DFT results

tetragonal TiCdK2O4 in #82; r2SCAN; formation energy: -2.26 eV per atom
TaCoNi in Cmcm; HSE06; formation energy: -0.01 eV per atom
tetragonal AgPdCaSi2 in #119; PET-OMat-S (machine-learned potential); formation energy: -0.52 eV per atom
tetragonal Al3Ta2 in #139; PBEsol; formation energy: -0.13 eV per atom [observed: Al3Ta2 (phase not stated): formation enthalpy = -94.6 kJ/mol (298 K, Knudsen effusion mass spectrometry)]
Ag3AsSe3 in R3c; SevenNet-l3i5 (machine-learned potential); formation energy: -0.10 eV per atom [observed: formation enthalpy = -101.8 kJ/mol, or -0.1507 eV/atom (powder, 298 K, EMF with solid electrolyte)]
orthorhombic MgSrO2 in #63; r2SCAN; formation energy: -2.86 eV per atom
tetragonal Ni3VSe4 in #111; r2SCAN; formation energy: -0.41 eV per atom
tetragonal Ru3Nb2Y in #123; MS-B86bl (remark: doubtful: it includes the strain energy of another functional's geometry); formation energy: -0.31 eV per atom
tetragonal SnHf4BN4 in #87; MACE-MPA-0 (machine-learned potential); formation energy: -1.16 eV per atom
cubic AlCo2W in #225; LDA; formation energy: -0.22 eV per atom
A15 Mo3Ge; r2SCAN; formation energy: -0.16 eV per atom [observed: formation enthalpy = -21 kJ/mol]
AgCdSbSe2 in P21/m; WC (remark: doubtful: it includes the strain energy of another functional's geometry); formation energy: -0.09 eV per atom
orthorhombic CuYBaS3 in #63; MACE-MPA-0 (machine-learned potential); formation energy: -1.71 eV per atom
tetragonal Cr4LuC4 in #87; r2SCAN; formation energy: -0.16 eV per atom
rhombohedral AuNa3S2 in #155; PBEsol; formation energy: -0.69 eV per atom
tetragonal Ni5Co3 in #119; PBEsol; formation energy: 0.00 eV per atom
monoclinic Li6H2ClF3 in #8; SevenNet-0 (machine-learned potential) (remark: doubtful: it relaxed to a cell whose proportions differ from the given one's by over 8%); formation energy: -1.84 eV per atom
monoclinic Sn3Si7 in #8; PET-OMat-S (machine-learned potential); formation energy: 0.12 eV per atom
VMo2TaTe8 in P3m1; rev-vdW-DF2; formation energy: -0.27 eV per atom
tetragonal Rh3P2 in #115; optB86b-vdW (remark: doubtful: it includes the strain energy of another functional's geometry); formation energy: -0.66 eV per atom
CrGeAl2 in I4/mmm; r2SCAN; formation energy: -0.03 eV per atom
monoclinic Rb4ZnCdGeSn in #8; MACE-MPA-0 (machine-learned potential); formation energy: -0.12 eV per atom
rhombohedral Sb2S2Se in #166; r2SCAN+D4; formation energy: -0.27 eV per atom
trigonal AlMnCu2O4 in #164; LDA (remark: doubtful: it includes the strain energy of another functional's geometry); formation energy: -1.87 eV per atom
rhombohedral ScSiO in #166; MACE-MPA-0 (machine-learned potential); formation energy: -2.15 eV per atom
rhombohedral Zn4MgSe2Te3 in #160; r2SCAN; formation energy: -0.73 eV per atom
trigonal Ni3Co5Ru2 in #156; BEEF-vdW (remark: doubtful: it includes the strain energy of another functional's geometry); formation energy: 0.11 eV per atom
hexagonal Zn5Mo in #189; HSE06; formation energy: 0.25 eV per atom
trigonal GaIn5P3Sb3 in #156; r2SCAN; formation energy: -0.22 eV per atom
rhombohedral SnY4Mg3 in #166; WC (remark: doubtful: it includes the strain energy of another functional's geometry); formation energy: -0.31 eV per atom
orthorhombic HfGa2O5 in #63; PBEsol; formation energy: -2.53 eV per atom
TaTiNbMo5 in I4mm; HSE06; formation energy: -0.12 eV per atom